Computed values

Calculations on Ca2ScPaN4 (P2/m, no. 10) with r2SCAN shifted to the HSE06 gap yield a refractive index extrapolated to infinite wavelength of 2.55, a high-frequency relative permittivity of 6.53, a real part of the complex refractive index at 589 nm of 2.78, a long-wavelength birefringence of 0.165, an optical birefringence at 589 nm of 0.217 and a photon energy at which the direct absorption coefficient reaches 1 μm⁻¹ of 2.33 eV. Calculations on C30H44P2PtS2 (P-1, no. 2) with r2SCAN+rVV10 shifted to the HSE06 gap yield a refractive index extrapolated to infinite wavelength of 1.84, a high-frequency relative permittivity of 3.39, a real part of the complex refractive index at 589 nm of 1.92, a long-wavelength birefringence of 0.417, an optical birefringence at 589 nm of 0.543 and an Abbe number V_d of 13. Calculations on ScOF (P41212, no. 92) with r2SCAN shifted to the HSE06 gap yield a refractive index extrapolated to infinite wavelength of 1.77, a high-frequency relative permittivity of 3.13, a real part of the complex refractive index at 589 nm of 1.79, a long-wavelength birefringence of 0.053, an optical birefringence at 589 nm of 0.055 and an Abbe number V_d of 44. Calculations on K4VBr6 (R-3c, no. 167) with r2SCAN+U+rVV10 shifted to the HSE06 gap yield a refractive index extrapolated to infinite wavelength of 1.71, a high-frequency relative permittivity of 2.92, a real part of the complex refractive index at 589 nm of 1.74, a long-wavelength birefringence of 0.005, an optical birefringence at 589 nm of 0.006 and an Abbe number V_d of 36. With r2SCAN shifted to the HSE06 gap + SOC, we obtain for C3H10I3NO3Pb (C2) a refractive index extrapolated to infinite wavelength of 2.10, a high-frequency relative permittivity of 4.43, a real part of the complex refractive index at 589 nm of 2.47, a long-wavelength birefringence of 0.207, an optical birefringence at 589 nm of 0.752 and a photon energy at which the direct absorption coefficient reaches 1 μm⁻¹ of 2.32 eV. Measurements on ZnWO4 (P2/c) find a refractive index of 2.2. Calculations on ZnWO4 (P2/c) with r2SCAN shifted to the HSE06 gap yield a refractive index extrapolated to infinite wavelength of 2.22, a high-frequency relative permittivity of 4.92, a real part of the complex refractive index at 589 nm of 2.29, a long-wavelength birefringence of 0.137, an optical birefringence at 589 nm of 0.153 and an Abbe number V_d of 25. With r2SCAN+rVV10 shifted to the HSE06 gap, we obtain for Al2(SO4)(OH)3Cl·6H2O (C2/c) a refractive index extrapolated to infinite wavelength of 1.53, a high-frequency relative permittivity of 2.34, a real part of the complex refractive index at 589 nm of 1.54, a long-wavelength birefringence of 0.008, an optical birefringence at 589 nm of 0.008 and an Abbe number V_d of 80. With r2SCAN+rVV10 shifted to the HSE06 gap, we obtain for BaZnSe2 (Pmc21, no. 26) a refractive index extrapolated to infinite wavelength of 2.43, a high-frequency relative permittivity of 5.91, a real part of the complex refractive index at 589 nm of 2.76, a long-wavelength birefringence of 0.018, an optical birefringence at 589 nm of 0.077 and a photon energy at which the direct absorption coefficient reaches 1 μm⁻¹ of 2.06 eV. With r2SCAN+U shifted to the HSE06 gap, we obtain for Ba2CrUO6 (Fm-3m, no. 225) a refractive index extrapolated to infinite wavelength of 2.12, a high-frequency relative permittivity of 4.48, a real part of the complex refractive index at 589 nm of 2.17, an Abbe number V_d of 30, a photon energy at which the direct absorption coefficient reaches 1 μm⁻¹ of 4.40 eV and a calculated absorption onset energy minus bandgap of 0.60 eV. With r2SCAN+rVV10 shifted to the HSE06 gap, we obtain for Na3Y2NpSe6 (C2/m, no. 12) a refractive index extrapolated to infinite wavelength of 2.38, a high-frequency relative permittivity of 5.65, a real part of the complex refractive index at 589 nm of 2.64, a long-wavelength birefringence of 0.216, an optical birefringence at 589 nm of 0.458 and a photon energy at which the direct absorption coefficient reaches 1 μm⁻¹ of 2.23 eV. With r2SCAN+U+rVV10 shifted to the HSE06 gap, we obtain for Rb2Fe2Br7 (P1, no. 1) a refractive index extrapolated to infinite wavelength of 1.83, a high-frequency relative permittivity of 3.35, a real part of the complex refractive index at 589 nm of 2.00, a long-wavelength birefringence of 0.043, an optical birefringence at 589 nm of 0.170 and a photon energy at which the direct absorption coefficient reaches 1 μm⁻¹ of 2.24 eV. Calculations on Hf3N4 (Pnma, no. 62) with r2SCAN shifted to the HSE06 gap yield a refractive index extrapolated to infinite wavelength of 2.84, a high-frequency relative permittivity of 8.09, a real part of the complex refractive index at 589 nm of 3.07, a long-wavelength birefringence of 0.123, an optical birefringence at 589 nm of 0.174 and a photon energy at which the direct absorption coefficient reaches 1 μm⁻¹ of 2.39 eV. Calculations on AgTaP2O6(P2O7) (P212121, no. 19) with r2SCAN shifted to the HSE06 gap yield a refractive index extrapolated to infinite wavelength of 1.70, a high-frequency relative permittivity of 2.89, a real part of the complex refractive index at 589 nm of 1.73, a long-wavelength birefringence of 0.025, an optical birefringence at 589 nm of 0.028 and an Abbe number V_d of 33. Calculations on Cs2MgNiCl6 (P-3m1, no. 164) with r2SCAN+U+rVV10 shifted to the HSE06 gap yield a refractive index extrapolated to infinite wavelength of 1.72, a high-frequency relative permittivity of 2.96, a real part of the complex refractive index at 589 nm of 1.74, a long-wavelength birefringence of 0.013, an optical birefringence at 589 nm of 0.014 and an Abbe number V_d of 45. With r2SCAN+U+rVV10 shifted to the HSE06 gap, we obtain for C2H14F2Fe2N2O10S2 (P-1, no. 2) a refractive index extrapolated to infinite wavelength of 1.59, a high-frequency relative permittivity of 2.54, a real part of the complex refractive index at 589 nm of 1.61, a long-wavelength birefringence of 0.020, an optical birefringence at 589 nm of 0.021 and an Abbe number V_d of 70. With r2SCAN+rVV10 shifted to the HSE06 gap, we obtain for Eu2TeBr2 (R-3m, no. 166) a refractive index extrapolated to infinite wavelength of 2.13, a high-frequency relative permittivity of 4.52, a real part of the complex refractive index at 589 nm of 2.37, a long-wavelength birefringence of 0.112, an optical birefringence at 589 nm of 0.232 and a photon energy at which the direct absorption coefficient reaches 1 μm⁻¹ of 2.40 eV. With r2SCAN shifted to the HSE06 gap, we obtain for Na2Ag2PuSe4 (C2/m, no. 12) a refractive index extrapolated to infinite wavelength of 2.96, a high-frequency relative permittivity of 8.74, a real part of the complex refractive index at 589 nm of 2.46, a long-wavelength birefringence of 0.515, an optical birefringence at 589 nm of 0.622 and a photon energy at which the direct absorption coefficient reaches 1 μm⁻¹ of 1.02 eV. Calculations on KSr3RhO6 (R-3c, no. 167) with r2SCAN shifted to the HSE06 gap yield a refractive index extrapolated to infinite wavelength of 2.57, a high-frequency relative permittivity of 6.59, a real part of the complex refractive index at 589 nm of 1.73, a long-wavelength birefringence of 0.526, an optical birefringence at 589 nm of 1.006 and a photon energy at which the direct absorption coefficient reaches 1 μm⁻¹ of 1.53 eV. With r2SCAN shifted to the HSE06 gap + SOC, we obtain for Bi2(AsO5)(OH) (Cm) a refractive index extrapolated to infinite wavelength of 2.18, a high-frequency relative permittivity of 4.74, a real part of the complex refractive index at 589 nm of 2.25, a long-wavelength birefringence of 0.180, an optical birefringence at 589 nm of 0.206 and an Abbe number V_d of 23. As measured, PbZr0.5Ti0.5O3 (alloy, P4mm) has a refractive index of 2.54 (film, ellipsometry at 633 nm). As measured, PbZr0.5Ti0.5O3 (perovskite, P4mm) has an electronic permittivity of 5.64 (film, spectroscopic ellipsometry). With r2SCAN shifted to the HSE06 gap, we obtain for Pb2ZrTiO6 (Cc) a refractive index extrapolated to infinite wavelength of 2.36, a high-frequency relative permittivity of 5.57, a real part of the complex refractive index at 589 nm of 2.45, a long-wavelength birefringence of 0.085, an optical birefringence at 589 nm of 0.101 and an Abbe number V_d of 21. With r2SCAN+U shifted to the HSE06 gap, we obtain for RbMnZrF7 (Cmcm, no. 63) a refractive index extrapolated to infinite wavelength of 1.50, a high-frequency relative permittivity of 2.25, a real part of the complex refractive index at 589 nm of 1.51, a long-wavelength birefringence of 0.007, an optical birefringence at 589 nm of 0.007 and an Abbe number V_d of 76. Calculations on C12H10Hg (P21/c, no. 14) with r2SCAN+rVV10 shifted to the HSE06 gap yield a refractive index extrapolated to infinite wavelength of 1.89, a high-frequency relative permittivity of 3.59, a real part of the complex refractive index at 589 nm of 1.95, a long-wavelength birefringence of 0.236, an optical birefringence at 589 nm of 0.264 and an Abbe number V_d of 22. With r2SCAN shifted to the HSE06 gap, we obtain for NaLa(SeO4)2 (P-1, no. 2) a refractive index extrapolated to infinite wavelength of 1.73, a high-frequency relative permittivity of 2.98, a real part of the complex refractive index at 589 nm of 1.75, a long-wavelength birefringence of 0.052, an optical birefringence at 589 nm of 0.054 and an Abbe number V_d of 52. With r2SCAN shifted to the HSE06 gap, we obtain for MgZrRhAl (F-43m, no. 216) a refractive index extrapolated to infinite wavelength of 4.38, a high-frequency relative permittivity of 19.2, a real part of the complex refractive index at 589 nm of 5.87, a photon energy at which the direct absorption coefficient reaches 1 μm⁻¹ of 1.62 eV, a calculated absorption onset energy minus bandgap of 0.70 eV and a photon energy at which the direct absorption coefficient reaches 10 μm⁻¹ of 1.70 eV.